Calculated properties

DFT (PBEsol) run on LiNO3 (R-3c) finished: a-axis lattice constant = 4.688 Å, lattice parameter c = 14.89 Å, density = 2.423 g cm⁻³, average distance from each atom to its closest neighbor = 1.435 Å, shortest N nearest-neighbour distance = 1.260 Å, longest N–neighbour distance in the first coordination sphere = 1.260 Å; vs experimental value: a = 4.68, c = 15.23 Å (G0_1 type), density 2310 kg/m³ (solid near melting temperature)
r2SCAN meta-GGA run on Y3C (R-3m) finished: a-axis lattice constant = 3.600 Å, lattice parameter c = 27.55 Å, density = 4.489 g cm⁻³, average distance from each atom to its closest neighbor = 2.759 Å, shortest Y nearest-neighbour distance = 2.479 Å, longest Y–neighbour distance in the first coordination sphere = 3.851 Å
r2SCAN meta-GGA run on AcAgTeO6 (P312) finished: a-axis lattice constant = 5.435 Å, lattice parameter c = 5.287 Å, density = 6.857 g cm⁻³, average distance from each atom to its closest neighbor = 2.022 Å
r2SCAN meta-GGA run on W4NiGaS8 (F-43m) finished: a-axis lattice constant = 9.887 Å, density = 7.699 g cm⁻³, average distance from each atom to its closest neighbor = 2.229 Å
r2SCAN meta-GGA run on TiFe2Ga (Fm-3m) (remark: doubtful) finished: a-axis lattice constant = 5.955 Å, density = 7.213 g cm⁻³, average distance from each atom to its closest neighbor = 2.578 Å, shortest Ti nearest-neighbour distance = 2.578 Å, longest Ti–neighbour distance in the first coordination sphere = 2.578 Å; vs experimental value: a = 5.854 Å (diffraction)
HSE06 hybrid DFT run on Ba2SrWO6 (C2/m), +2.25% biaxial strain in the (010) plane finished: a-axis lattice constant = 10.66 Å, cell parameter along the b axis = 5.923 Å, lattice parameter c = 6.268 Å, density = 6.566 g cm⁻³, average distance from each atom to its closest neighbor = 2.143 Å, shortest O nearest-neighbour distance = 1.928 Å
DFT (PBEsol) run on CuScSe2 (P3m1) finished: a-axis lattice constant = 3.888 Å, lattice parameter c = 6.208 Å, density = 5.444 g cm⁻³, average distance from each atom to its closest neighbor = 2.447 Å; vs experimental value: CuScSe2 (trigonal, P-3): density 5.39 g/cm³ (X-ray)
DFT (PBEsol) run on MnFeCo3Ni3 (Amm2) finished: a-axis lattice constant = 3.503 Å, cell parameter along the b axis = 6.946 Å, lattice parameter c = 6.959 Å, density = 9.093 g cm⁻³, average distance from each atom to its closest neighbor = 2.441 Å